With DFT-LDA, we obtain for trigonal ordered Si0.5Ge0.5 (P-3m1) (uniaxial strain ε = -3% along [0001]) an energy relative to the unstrained cell of 11.00 meV/atom and a uniaxial stress, positive in tension of -5.792 GPa.
With DFT-LDA, we obtain for a 2D slab of MoNbS4 (+1% equibiaxial in-plane strain) a density of states within about 0.2 eV of the Fermi level of 0.462 states/eV per atom, an energy relative to the unstrained cell of 2.313 meV/atom and a mean in-plane stress, positive in tension of 1.531 N/m.
With GGA-PBE, we obtain for orthorhombic AuLiS (Fddd) ((100) in-plane biaxial strain of +3%, no out-of-plane cell relaxation) (remark: doubtful) an energy relative to the unstrained cell of 8.246 meV/atom.
Calculations on rhombohedral ordered In0.8Al0.2As (R3m) (shear strain of +1.5% between the [0001] and [1-100] directions) with r2SCAN meta-GGA yield an energy relative to the unstrained cell of 0.523 meV/atom and a shear stress of 0.406 GPa.
Calculations on trigonal Au3P (P-3m1) with SCAN yield a calculated band gap of 0.00 eV.
In the lab, unstrained ClFSr (P4/nmm) shows a volume of 19.74 Å³/atom (diffraction). With PET-MAD-S 1.6 (machine-learned potential), we obtain for matlockite-type ClFSr ((001)-plane biaxial strain: -2.4%) a volume of 19.5 Å³ per atom.
With PET-OMat-S (machine-learned potential), we obtain for orthorhombic Ag3Ni3Sn2 (Pmm2) a lowest optical phonon at the zone centre (negative if imaginary) of 62.68 cm⁻¹.
Calculations on rhombohedral C3Ge2 (R3m) (P = 4 GPa) with r²SCAN+rVV10 yield a density of states within about 0.2 eV of the Fermi level of 0.150 states/eV per atom.
Calculations on monoclinic HgS2SeZn2 (Cm) with MACE-MPA-0 (machine-learned potential) yield a volume of 23.4 Å³ per atom.
Calculations on WSO6 (P4mm) with GGA-PBEsol yield a volume of 12.0 Å³ per atom.
With GGA-PBEsol, we obtain for PbGeC2 (P-4m2) a volume of 14.8 Å³ per atom.
In experiments on BaO3Ti (Amm2), a = 3.99, b = 5.669, c = 5.682 Å (diffraction, on the paper's own axes). In experiments on BaO3Ti (perovskite, P4mm), the density is 6.02 g/cm³. Calculations on orthorhombic BaO3Ti with GGA-PBE yield a lattice constant a of 3.982 Å, a lattice constant b of 5.808 Å, a lattice constant c of 5.859 Å, a density of 5.715 g/cm³, a mean distance to the nearest neighbour of 2.069 Å and a shortest distance from Ba to its first shell of neighbours of 2.792 Å.